formula; symmetry; case; theory; calculated bandgap energy [eV]; observed
PN2Cl5; P1; -; DD-RSH-CAM; 6.22; -
InOF; P21/c; -; DD-RSH-CAM+SOC; 4.31; -
BaFe2SbAs; I4mm; -; hybrid DFT (HSE06); 0.00; -
SrCaTi2SnO8; Cm; -; GW (G0W0@PBEsol); 5.25; -
SrO; P63/mmc; -; TASK; 4.78; SrO (Fm-3m): band gap 5.7 eV
CaInSiH; P3m1; -; optB88-vdW; 0.44; -
HfZr2TiO8; Cmmm; -; DD-PBE0; 4.21; -
4H-SiC; P63mc; -; PBEsol+D3(BJ); 2.18; band gap 3.2 eV (4H, 298 K)
Co3Ni; Pm-3m; -; hybrid DFT (HSE06); 0.00; -
NbGa; Cmmm; -; HSE12; 0.00; -
ZnAlAsS; R3m; -1.2% biaxial strain in the (0001) plane; hybrid DFT (HSE06); 2.29; -
SrZnO2; R-3m; -; hybrid DFT (HSE06); 3.87; SrZnO2 (Pnma): band gap 3.95 eV (nanostructure, optical absorption edge)
NaPSe2; R-3m; constrained to the NaAsSe2 lattice; LC-ωPBE; 4.82; -
ZrTiNi2Ge4; P4mm; at 20 GPa; hybrid DFT (HSE06); 0.00; -
Ti2W2CN; Imm2; -; hybrid DFT (HSE06); 0.00; -
Au2Cu2TiS4; I-42m; -; HISS; 2.30; -